First-principles data

compound & space group & case & functional & computed widest gap near the Fermi level [eV] & computed gap between filled and empty levels [eV] & measured \\
\hline
Mo$_2$S$_3$Se & P$\bar{6}$m2, hexagonal & - & rev-vdW-DF2 & 0.854 & 0.854 & Mo2S3Se (alloy, P63/mmc): optical gap = 1.79 eV (1 layer, photoluminescence) \\
alpha-trisilicon tetranitride & - & substitutional selenium on the nitrogen site (Se$_{N}$) (site 3 of 4), 1 in every 16 substituted & PBE+D3(BJ) & 2.038 & 0.616 & undoped Si3N4 (P31c): optical gap = 5.6 eV (powder, diffuse reflectance edge) \\